DFT results

Compound; Space group; Case; Method; Remark; Result; experiment
rubidium azide; R3̄m, No. 166; on the lattice of KN3; r2SCAN; -; theoretical band gap 4.68 eV; -
La₂AlInO₆; P2₁/c, No. 14; -; PBEsol; without LO-TO splitting; highest zone-center phonon frequency 662 cm⁻¹; -
Ti₂Cr; Cmcm, No. 63; -1.5% biaxial strain in the (001) plane, other dimensions held; r2SCAN; -; "density of states within about 0.2 eV of the Fermi level 1.238 states/eV per atom; energy relative to the unstrained cell 6.623 meV/atom; mean in-plane stress, positive in tension -5.019 GPa"; -
B20 NiSi; P213; -2% biaxial strain in the (001) plane; MACE-MPA-0 (machine-learned potential); -; volume 11.0 Å³ per atom; unstrained NiSi (Pnma): volume = 12.10 Å³/atom (diffraction)
AgAlSiSe4; I-4; -; PBEsol on HSE06 bands with spin–orbit coupling; -; "electron mobility at 300 K (mean over directions) 322.7 cm²/(V s); electron mobility at 300 K (in the basal plane) 352.2 cm²/(V s); electron mobility at 300 K (along c) 263.6 cm²/(V s)"; -
Ru₃Cu; Pmmm, No. 47; -; PET-OMAD-S (machine-learned potential); -; lowest optical phonon at the zone centre (negative if imaginary) 136.3 cm⁻¹; -
VNi₂Al; Fm3̄m, No. 225; -; PBEsol+DMFT; -; "largest lasting moment of a d shell in the paramagnet 0.493 μB; largest instantaneous moment of a d shell 1.953 μB; mass enhancement of the quasiparticles 1.464"; -
tetragonal Fe2B; I4/mcm; at 16 GPa; r2SCAN+SOC; -; theoretical band gap 0.00 eV; Fe2B (I4/mcm) at ambient pressure: band gap = 0 eV (a metal, no gap)
palladium; Fm3̄m, No. 225; +1.2% uniaxial strain along [110]; MACE-MPA-0 (machine-learned potential); -; "energy relative to the unstrained cell 0.813 meV/atom; uniaxial stress, positive in tension 1.341 GPa"; -
cadmium orthosilicate; P3̄m1, No. 164; -; r2SCAN; -; volume 13.2 Å³ per atom; -
Rb₂NaRhH₆; P3̄m1, No. 164; -; r2SCAN; -; highest zone-centre vibration of the computed cell 1825 cm⁻¹; -
SrIn₅; P6/mmm, No. 191; +2.25% shear strain between [11-20] and [0001]; r2SCAN; -; lowest optical phonon at the zone centre (negative if imaginary) 39.31 cm⁻¹; -
NaScBi₂O₆; R3, No. 146; -; MACE-MPA-0 (machine-learned potential); -; bulk modulus 95 GPa; -
KLaSTe; R3m; -; r2SCAN; -; formation energy -1.96 eV per atom; -
ordered Mg₀.₅Hg₀.₅O; R3̄m, No. 166; at 16 GPa; PBEsol; -; lowest optical phonon at the zone centre (negative if imaginary) 119.4 cm⁻¹; -
TaV₂W₃C₃; P3m1, No. 156; -; PBEsol; without LO-TO splitting; highest zone-center phonon frequency 703 cm⁻¹; -
Y₅Co₄Cu; P4/mmm, No. 123; -; HSE06; -; formation energy -0.33 eV per atom; -
MgSc2Zn; Fm-3m; -; HSE06; without LO-TO splitting; highest zone-center phonon frequency 278 cm⁻¹; -
CdHgZn₄Te₆; P3m1, No. 156; -; r2SCAN; -; volume 30.8 Å³ per atom; -
Sc₃IrGa₂AlGe₂; Amm2, No. 38; -; r2SCAN; -; volume 17.4 Å³ per atom; -
Hf₂Ge; I4/mcm, No. 140; +4.5% uniaxial strain along [100]; PET-OMat-S (machine-learned potential); -; volume 19.9 Å³ per atom; -
InAl2GaAsP3; Pm; -; r2SCAN; -; mean distance from the P site to its 4 nearest neighbours 2.428 Å; -
ordered In₀.₇₅Ga₀.₂₅Sb; P4̄m2, No. 115; -; vdW-DF2; -; lowest optical phonon at the zone centre (negative if imaginary) 29.71 cm⁻¹; -
silica; C2, No. 5; +1.5% uniaxial strain along [100], other dimensions held; PBEsol; without LO-TO splitting; highest zone-center phonon frequency 1165 cm⁻¹; unstrained SiO2 (rutile (stishovite), P42/mnm): highest zone-centre phonon = 967 cm⁻¹ (Raman scattering)